Computed values

With DFT (r2SCAN), we obtain for Ta3B2 in P4/mbm a majority-minus-minority spin polarisation of the current of 0.00 %, an ω_p,min over all directions of 4.32 eV, a largest plasma energy ħω_p along any direction of 5.50 eV, a bulk resistivity times mean free path, ρ_0λ of 15.3 10⁻¹⁶ Ω m², a minimum ρλ over the transport axes of 11.7 10⁻¹⁶ Ω m² and a resistivity times electron mean free path along the axis where the product is largest of 18.0 10⁻¹⁶ Ω m².
With DFT (r2SCAN), we obtain for Ta7B8S8 in P3m1 a net magnetization of 0.00 μ_B/atom.
Calculations on CaCu2SnO4 in C2/m with DFT (r2SCAN) yield a density ρ of 5.11 g/cm³, an E_compound − E_competing phases of 50 meV/atom and a cohesive energy E_c of 4.75 eV atom⁻¹.
With r²SCAN+rVV10, we obtain for MgZnSe2 in R3m a volume of 24.2 Å3/atom.
Calculations on Mn6WO12 in R-3 with DFT (r2SCAN) yield a density ρ of 5.99 g/cm³, an E_compound − E_competing phases of 67 meV/atom and a cohesive energy E_c of 5.31 eV atom⁻¹.
With DFT (r2SCAN), we obtain for the (010) face of SrTi2O5 in Cmmm an ionization energy of 5.53 eV.
Calculations on PtSnO4 in Cmmm (temperature: 300) with hybrid DFT (HSE06) yield a BTE-calculated κ_latt in the direction of easiest heat flow at 300 K (DFT-HSE06) of 91.62 W/(m K), a mean phonon thermal conductivity κ_ph at 300 K for isotopically pure material (Boltzmann transport, HSE06) of 57.87 W/(m K), a fractional four-phonon scattering rate Γ_4/Γ_tot of heat-carrying phonons at 300 K from the HSE06 Boltzmann transport equation (BTE) of 9.3 %, a phonon mean-free-path at a normalised accumulated thermal conductivity of 0.5 at 300 K (Peierls–Boltzmann equation, HSE06) of 95.2 nm, a lattice thermal conductivity along the a axis at 300 K from the Boltzmann transport equation with HSE06 of 40.40 W/(m K) and a BTE-calculated LTC along the b axis at 300 K using HSE06 of 34.94 W/(m K).
Calculations on tetragonal CrB in I41/amd with DFT (r2SCAN) yield a K_0 of 270 GPa. Measurements on CrB (Cmcm) find a bulk modulus of 269 GPa (powder, X-ray diffraction under hydrostatic compression).
With perturbation theory (r²SCAN), we obtain for Tl2PbS2 in R-3m (temperature: 900, bands: hse06, carriers: holes, doping: 19) an electronic contribution to the dielectric constant as entered in AMSET of 12.9.
Calculations on Nb2N3 in Pnma with DFT (r2SCAN) yield an E_form of -1.13 eV atom⁻¹.
With r²SCAN+rVV10, we obtain for chalcopyrite BeGeN2 (temperature: 300) a phonon thermal conductivity along the c axis at 300 K from r2SCAN Boltzmann transport calculations of 92.16 W/(m K).
With DFT (r2SCAN), we obtain for Ir4Si in Cmmm a density ρ of 18.12 g/cm³, an E_compound − E_competing phases of 212 meV/atom, a cohesive energy E_c of 6.76 eV atom⁻¹ and a DOS at the Fermi level of 0.89 per eV per atom.
With hybrid DFT (HSE06), we obtain for Tm3YO6 in Pm (remark: 4f moments left out) a net magnetization of 0.00 μ_B/atom.
With DFT (r2SCAN), we obtain for Ti3Nb2Al in Cmmm an E_form of -0.14 eV atom⁻¹.
Calculations on Sc6Ti2O13 in Amm2 with DFT (LDA) yield a minimum principal piezoelectric strain coefficient for a field along the polar axis of 0.0 pC/N, a highest piezoelectric coupling k² for thickness-shear vibration of 0.8 %, a maximum e31,f of 0.34 C m⁻² and a highest thin-film figure of merit for energy harvesting (e31,f²/ε) of 0.9 GPa.
Calculations on KAl2GeSb in P3m1 (temperature: 300) with Boltzmann equation in PET-MAD, on a structure that the potential relaxed and DFT didn't yield a mean phonon thermal conductivity κ_ph at 300 K from the Peierls-Boltzmann equation with a learned interatomic potential of 3.57 W/(m K), a lattice contribution to the thermal conductivity at 300 K, maximum over all directions (Boltzmann transport, machine-learnt potential) of 4.62 W/(m K), a LTC in the most thermally resistive direction at 300 K from the phonon Boltzmann equation with MLIP force constants of 1.48 W/(m K), a κ_L anisotropy (max/min) at 300 K from the phonon BTE with an ML potential of 3.12, an orientation-averaged phonon thermal conductivity at 300 K excluding phonon-isotope scattering (BTE with MLIP force constants) of 3.61 W/(m K) and a phonon ⟨Γ/ω⟩ at 300 K (MLIP, BTE) of 1.55 %.
With r²SCAN+D4, from the optical spectrum, we obtain for Y2NH2 in P-3m1 an intraband plasma frequency of 3.72 eV.
Calculations on Cs2BeSnTe4 in Fddd (temperature: 300) with r²SCAN+rVV10 yield a phonon thermal conductivity along the c axis at 300 K from r2SCAN Boltzmann transport calculations of 0.22 W/(m K).
Calculations on PrWN3 in Pna21 with r²SCANh, of the electrons alone, at long wavelengths yield a birefringence Δn of 0.341 and a n of 3.232.
With DFT (r2SCAN), we obtain for MgInGa2 in P4/mmm a K_0 of 53 GPa.
Calculations on CuAu-I ordered InGaAs2 (temperature: 300) with r²SCAN+rVV10 yield a κ_L along the highest-κ direction at 300 K (r2SCAN, BTE) of 21.86 W/(m K), an average lattice thermal conductivity κ_L at 300 K without isotope scattering (Boltzmann transport equation, r2SCAN) of 21.06 W/(m K), a fractional four-phonon contribution to the inverse lifetime of heat-carrying phonons at 300 K from Boltzmann transport theory at the r2SCAN level of 12.0 %, a phonon mean-free-path at a normalised accumulated thermal conductivity of 0.5 at 300 K (Peierls–Boltzmann equation, r²SCAN) of 229.8 nm, a lattice thermal conductivity along the a axis at 300 K from the Boltzmann transport equation with r2SCAN of 21.86 W/(m K) and a BTE-calculated b-direction phonon thermal conductivity κ_ph at 300 K in r2SCAN of 21.86 W/(m K). When In0.5Ga0.5As (alloy, F-43m) is measured, the thermal conductivity is 0.05 W/(cm K) (polycrystal, lattice part, minimum of the alloy series).
Calculations on La3Ru8B6 in Fmmm with DFT (r2SCAN) yield a density ρ of 8.98 g/cm³, an E_compound − E_competing phases of 42 meV/atom, a cohesive energy E_c of 6.32 eV atom⁻¹ and a DOS at the Fermi level of 0.70 per eV per atom.
With DFT (r2SCAN), we obtain for the (321) face of Ta3Os in Pm-3n a surface formation energy of 3.17 J/m2.
With DFT (r2SCAN), we obtain for TaCo3 in P63/mmc an E_form of -0.08 eV atom⁻¹.